DFT results

DFT-PBEsol predicts that GeSi2O6 [C222] has a calculated minimum direct band gap of 4.767 eV. HSEsol gives ScYAlN3 [P3m1] a calculated minimum direct band gap of 2.520 eV. GW (G0W0 from PBE) predicts that ordered GaP0.75As0.25 [Amm2] ([100] axis strained uniaxially by +2.25%) has a calculated minimum direct band gap of 1.764 eV. PBE0@PBE predicts that WO2Cl2 [Pmc21] ([100] axis strained uniaxially by -1%) has a calculated minimum direct band gap of 3.977 eV. Experimentally, unstrained WO2Cl2 (Cc) has a band gap of 2.8 eV (UV-vis diffuse reflectance). GW (G0W0 from PBE) gives Mg3ZnO4 [Pm-3m] (+2.4% uniaxial strain along [111]) a calculated minimum direct band gap of 5.243 eV. PBE0 gives BaCd2CSe [P3m1] ((0001) in-plane biaxial strain of +2%) a calculated minimum direct band gap of 1.169 eV. GW (G0W0 from PBE) predicts that AlBN2 [P3m1] has a calculated minimum direct band gap of 6.302 eV. PBE0@PBE predicts that Ga2TeSe [P-6m2] (at 1 GPa) has a calculated minimum direct band gap of 1.366 eV. When GaTe0.5Se0.5 (alloy, monoclinic, C2/m) is measured, the band gap is 1.8 eV (nanostructure, photoluminescence). DFT-PBEsol predicts that a 2D form of WSeS has a calculated minimum direct band gap of 1.655 eV. HSE06@PBE gives LiAsSe2 [C2/m] a calculated minimum direct band gap of 0.718 eV. Experimentally, LiAsSe2 (Cc) has a band gap of 1.11 eV (powder). HSE06@PBE predicts that ordered Ge2.5Si0.5N4 [I-4] ((001) in-plane biaxial strain of +2%) has a calculated minimum direct band gap of 3.558 eV. DFT-HSE06 predicts that zinc-blende AlP [F-43m] (+2.25% biaxial strain in the (001) plane) has a calculated minimum direct band gap of 3.684 eV. Experiment gives unstrained AlP (F-43m) a smallest direct gap of 3.62 eV (experimental value from Madelung's handbook).